We ran DFT (PBEsol) on PaTlO$_{4}$ (P4/nbm) and found that its magnetization M is 0.00 μB per atom.

When CuTe$_{2}$Cl (P2$_{1}$/c) is calculated with r²SCAN+rVV10, the enthalpy of formation is -0.37 eV/atom.

We ran optB86b-vdW on CaLiSb (Pnma) and found that its magnetization M is 0.00 μB per atom.

When diantimony tritelluride (P$\bar{3}$m1) is calculated with optB86b-vdW, the volume per atom is 33.4 Å³ per atom. In the lab, Sb2Te3 (R-3m) shows a volume of 31.97 Å³/atom (302 K, diffraction).

When ZrBi (Pm-3m) is calculated with r²SCAN+rVV10, the volume per atom is 23.9 Å³ per atom. Experimentally, ZrBi (Cmcm) has a volume of 24.80 Å³/atom (293 K, diffraction).

When YNbP (Pnma) is calculated with DFT (r2SCAN), the magnetization M is 0.00 μB per atom.

When HfK$_{2}$As$_{6}$O$_{12}$ (P$\bar{3}$) is calculated with DFT (r2SCAN), the magnetization M is 0.00 μB per atom.

When BeCo$_{3}$Ti$_{3}$B$_{2}$ (P$\bar{6}$2m) is calculated with DFT (r2SCAN), the enthalpy of formation is -0.59 eV/atom.

We ran DFT (r2SCAN) on α-gallium sesquioxide and found that its theoretical direct band gap is 3.81 eV. Measurements on Ga2O3 (R-3c) find a smallest direct gap of 5.3 eV (α (corundum)).

When CsBrF4 (I4/mcm) is calculated with hybrid DFT (HSE06), the magnetization M is 0.00 μB per atom.

When NaRbI$_{2}$ (R$\bar{3}$m) is calculated with r²SCAN+rVV10, the enthalpy of formation is -1.57 eV/atom.

We ran DFT (r2SCAN) on Pd$_{2}$CeLiP$_{2}$ (P$\bar{3}$m1) and found that its enthalpy of formation is -1.04 eV/atom.

We ran r²SCAN with independent particles and HSE06's gap, where absorption reaches 1 per μm on BiGeSbO6 (P312) (gap: HSE06, wavelength: 589, thickness: 500) (remark: by direct transitions alone, 0.48 eV above the indirect gap) and found that its photon energy at which the absorption coefficient reaches 1 μm⁻¹ is 4.22 eV.

When half-Heusler MgLiSb is calculated with DFT (r2SCAN), the effective hole mass m$_{h}$* along the direction of largest mass is 0.48 m_0, the energy separation between the highest and second-highest valence bands at the VBM k-point is 0.00 eV, the minimum CB to CB+1 separation ΔE$_{min}$ around the CBM is 0.91 eV, the minimum splitting between the top two valence bands near the VBM is 0.00 eV and the maximum electron or hole effective mass over all directions (r2SCAN) is 0.48 m_0.

When NaHgBi (F-43m) is calculated with DFT (r2SCAN), the ρ is 8.25 g/cm3, the formation energy with respect to competing phases is -13 meV per atom, the E$_{coh}$ per atom is 1.56 eV/atom and the total density of states (TDOS) at E$_{F}$ is 0.13 per eV per atom.

We ran DFT (r2SCAN) on half-Heusler PtMgSb and found that its optical transmission window width above the lowest-energy plasmon is 0.00 eV, its spectral bandwidth of optical hyperbolicity is 0.00 eV, its chroma √(a*² + b*²) is 36, its lightness L* is 55, its a* is 36 and its colour coordinate b* is -4.